DFT results

1. AgLiCdSiSe4 (space group I-4): GGA-PBEsol frequency of the lowest Γ-point optical mode (negative values denote imaginary frequencies) 35.63 1/cm
2. B19 VPt, at 10 GPa: GGA-PBEsol average volume per atom 13.4 Å^3/atom; vs observed: VPt (P4/mmm) at ambient pressure: volume 14.08 Å³/atom (diffraction)
3. Ca3WO6 (space group Fm-3m, #225): GGA-PBEsol E_f -2.65 eV atom⁻¹; vs observed: Ca3WO6 (P21/c): formation enthalpy -2930 kJ/mol (298 K, thermochemical tables)
4. CrBi4Te7 (space group C2/m, #12), +1.6% biaxial strain in the (010) plane: r²SCAN average volume per atom 35.1 Å^3/atom
5. FePt4PdP (space group P4/mmm): r²SCAN magnetic moment 0.00 Bohr magnetons per atom
6. Ba2SrY3Ag3Sn3 (space group Imm2, #44), -2% biaxial strain in the (100) plane: r²SCAN d_max from Sr to its first coordination shell 3.307 Å, strain component in the direction normal to (100) 1.960 %
7. SiF4 (space group C2/c, #15), +1% biaxial strain in the (001) plane: HSE06+D3 average volume per atom 15.3 Å^3/atom; vs observed: unstrained SiF4 (I-43m): volume 15.83 Å³/atom (diffraction)
8. Ni2PtAl3 (space group P3m1, #156), +1% biaxial strain in the (10-10) plane: HLE17 DOS within ~0.2 eV of E_F 0.436 states/eV per atom
9. Nb6MoRu (space group Fmmm): PET-OMat-S (machine-learned potential) average volume per atom 17.4 Å^3/atom
10. Co4PtNi (space group Pmm2): optB88-vdW DOS within ~0.2 eV of E_F 1.093 states/eV per atom, spin polarization ratio near the Fermi energy -66.06 %, largest local spin magnetic moment μ_spin 1.676 μ_B
11. FePd8 (space group I4/mmm, #139), spins alternating (001) planes: r²SCAN average volume per atom 14.7 Å^3/atom
12. GeH3Cl (space group Cmc21), at 4 GPa: HSE06+BSE binding energy E_bind of the lowest momentum-direct exciton 0.660 eV, excitation energy of the lowest-lying bright excitonic state 5.383 eV, refractive index at λ = 589 nm from the Bethe–Salpeter equation 2.026
13. SrTiO3 (space group Amm2, #38): HSE calculated lowest direct bandgap 3.834 eV; vs observed: SrTiO3 (cubic perovskite, Pm-3m): smallest direct gap 3.75 eV
14. BeCdZnSe3 (space group Imm2), -1.2% uniaxial strain along [010]: GGA-PBEsol average volume per atom 22.0 Å^3/atom
15. ordered Ti4Sn0.5Ge0.5N2O (space group Imm2, #44), -2.4% biaxial strain in the (001) plane: r²SCAN unit-cell parameter a 2.967 Å, b-axis lattice constant 22.75 Å, lattice parameter c 5.358 Å, ρ_calc 6.082 g/cm³, average distance from each atom to its closest neighbor 2.155 Å, minimum distance from O to its nearest neighbors 2.196 Å
16. PuTl3 (space group Pm-3m, #221): TM average volume per atom 25.6 Å^3/atom